Formula  Space group  Case  Functional  Remark  Result  measured
WMo5  P2/m  -1% uniaxial strain along [100]  GGA-PBEsol  doubtful  E(ε) − E(0) 1.485 meV/atom  -
CsW2S6  Fd-3m  -  LAK  doubtful: it includes the strain energy of another functional's geometry  formation enthalpy -0.55 eV/atom  -
Si$_5$C  No. 119  uniaxially strained by +2% along [001]  GFN1-xTB (tight binding)  -  DOS within ~0.2 eV of E$_F$ 0.076 states/eV per atom; E(ε) − E(0) 2.544 meV/atom; uniaxial stress σ (positive in tension) 2.290 GPa  -
Ruddlesden-Popper Ba2PbO4  I4/mmm  at 10 GPa  HSE06@PBE  -  calculated VBM–CBM gap 2.61 eV  Ba2PbO4 (I4/mmm) at ambient pressure: band gap = 1.45 eV (powder, diffuse reflectance)